Simulation summary

Crystal, Symmetry, System, Functional, Remark, Theoretical smallest direct gap [eV], experimental value
MgZnO2, R-3m, -1.5% biaxial strain in the (0001) plane, HSE06@PBE, -, 5.266, "MgZnO2 (alloy, P63mc): band gap = 4.5 eV (film)"
ordered Si0.5Sn0.5, #187, -, LDA, doubtful: the gap is so narrow that the bands may be crossed or inverted, 0.089, -
Rb4Si2GeCS2, #8, -, HSE06@PBE, -, 1.676, -
Ag2MgHgAs2S6, #1, "ε_[100] = -1.5%, uniaxial", HSE06+D3(BJ), -, 2.556, -
BST50, #160, (0001) plane strained biaxially by -1%, HSEsol, -, 3.450, "BaSrTi2O6 (alloy, Pm-3m): smallest direct gap = 3.96 eV (film, optical transmittance)"
3C-silicon carbide, #216, "ε_[001] = -1%, uniaxial", GW (G0W0 from LDA), -, 5.654, "unstrained SiC (3C, F-43m): smallest direct gap = 6.0 eV (298 K)"
ordered Mo0.5W0.5O3, #99, "ε_[110] = -1.2%, uniaxial", HSE06@PBE, "doubtful: the cells may differ in a second way, such as a distortion that only some of them made, so their differences needn't come from the stated change", 1.369, -
Hf3S5Se, #156, -, HSE06@PBE, -, 2.317, "Hf3S5Se (alloy, P-3m1): band gap = 1.73 eV (300 K, optical absorption edge)"
SiGe, Cm, -, HSE06@PBE, -, 1.058, -
HfPtS4, #10, (001) plane strained biaxially by -0.8%, LDA (VWN), -, 0.748, -
ScBN2, P3m1, on the lattice of AlBN2, GW (G0W0 from PBE), -, 2.537, -
SnGe4Si7, #8, "ε_[010] = +2.25%, uniaxial", HSE06@PBE, -, 0.945, -